stannite-type silver zinc tin sulfide, Pb_Sn, 1 in 4 by HSE06 => calculated width of the largest electronic gap close to EF 0.955 eV, calculated energy separation between the highest filled and lowest empty states 0.955 eV
monoclinic ScAl₂B₃N₆ in Cm, no. 8, Sn_Al (site 2 of 2), 1 in 6 by r²SCAN => calculated width of the largest electronic gap close to EF 2.313 eV, calculated energy separation between the highest filled and lowest empty states 0.482 eV
triclinic In₂PSb in P1, no. 1, P_Sb (q = 0) (site 2 of 2), 36-atom cell by r²SCANh => calculated width of the largest electronic gap close to EF 0.724 eV, calculated energy separation between the highest filled and lowest empty states 0.724 eV
monoclinic Pb₇S₃Se₄ in C2/m, no. 12, Br_S (site 1 of 2), 1 in 9 by HSE06 (remark: doubtful: the k-mesh, or the interpolation on it, may be too coarse) => calculated width of the largest electronic gap close to EF 0.779 eV
monoclinic Ga₂SeTe₂ in Cm, no. 8, Sb_Te, 1 in 14 by optB88-vdW => calculated width of the largest electronic gap close to EF 1.054 eV, calculated energy separation between the highest filled and lowest empty states 0.000 eV; vs experiment: undoped Ga2SeTe2 (defect zincblende, vacancies without long-range order, F-43m): band gap = 1.27 eV (optical transmission and reflectance)
orthorhombic copper metasilicate in Pmma, no. 51, Zn_Cu, 1 in 8 by r²SCAN-L (remark: not the ground state; doubtful) => calculated width of the largest electronic gap close to EF 1.529 eV; vs experiment: undoped CuSiO3 (dehydrated dioptase, R-3): band gap = 3.52 eV (powder, 300 K, UV-VIS reflectance)
β-mercuric sulfide, Zn_Hg, 12.5% Zn by r²SCAN0 (remark: doubtful: differences from other cells or methods may come from unequal k-meshes, smearings or other settings) => calculated width of the largest electronic gap close to EF 1.547 eV, calculated energy separation between the highest filled and lowest empty states 1.547 eV; vs experiment: HgS (F-43m): optical gap = 0.54 eV (film, absorption edge from transmission and reflection)
triclinic ZnN₆ in P1, no. 1, C_N (site 5 of 8), 1 in 24 by HISS (remark: doubtful) => calculated width of the largest electronic gap close to EF 3.058 eV
hexagonal Na₃Ca₃AlP₄ in P6₃mc, no. 186 by TASK => calculated width of the largest electronic gap close to EF 2.531 eV, calculated energy separation between the highest filled and lowest empty states 2.531 eV
tetradymite-type Sb2SeTe2 in R-3m, Pd substituting for Sb, 1 in 14 by r²SCAN => calculated width of the largest electronic gap close to EF 0.207 eV, calculated energy separation between the highest filled and lowest empty states 0.000 eV; vs experiment: undoped Sb2SeTe2 (R-3m): band gap = 0.34 eV (296 K, optical transmission)
CdGaNO in Pca21 by r²SCAN => calculated width of the largest electronic gap close to EF 0.869 eV, calculated energy separation between the highest filled and lowest empty states 0.869 eV
KCrS2O8 in P-3, Cl substituting for O (4-fold site), 1 in 24 by evGW0@r²SCAN => calculated width of the largest electronic gap close to EF 3.591 eV, calculated energy separation between the highest filled and lowest empty states 3.591 eV